Simulation summary

Within HSE06, Cs5TcO4F2 (space group Amm2) is found to have a theoretical minimum direct band gap of 2.52 eV.

TlSrLaCl6 (space group P-31c) was studied in r²SCAN+rVV10, where its theoretical minimum direct band gap equals 4.29 eV and its theoretical energy gap including spin-orbit interaction equals 4.19 eV.

Within HSE06, BiMnVO5 (space group No. 2) is found to have a theoretical minimum direct band gap of 2.27 eV and a theoretical energy gap including spin-orbit interaction of 2.18 eV. In the lab, it shows a band gap of 1.8 eV (powder, diffuse reflectance).

KBiO3 (space group No. 201) was studied in HSE06, where its theoretical minimum direct band gap equals 2.12 eV, its theoretical energy gap including spin-orbit interaction equals 2.10 eV and its theoretical E_g^dir (with SOC) equals 2.17 eV. Experimentally, KBiO3 (phase not stated) has a band gap of 2.04 eV.

Within HSE06, Li7Cu2N3 (space group No. 166) is found to have a theoretical minimum direct band gap of 1.69 eV and a theoretical energy gap including spin-orbit interaction of 1.05 eV.

Within HSE06, CaZnGeO4 (space group No. 63) is found to have a theoretical minimum direct band gap of 4.23 eV and a theoretical energy gap including spin-orbit interaction of 4.23 eV.

C9H13EuN4O9 (space group P-1) was studied in HSE06, where its theoretical minimum direct band gap equals 1.69 eV.

Within HSE06, C28H28MnN6O12 (space group No. 2) is found to have a theoretical minimum direct band gap of 2.95 eV.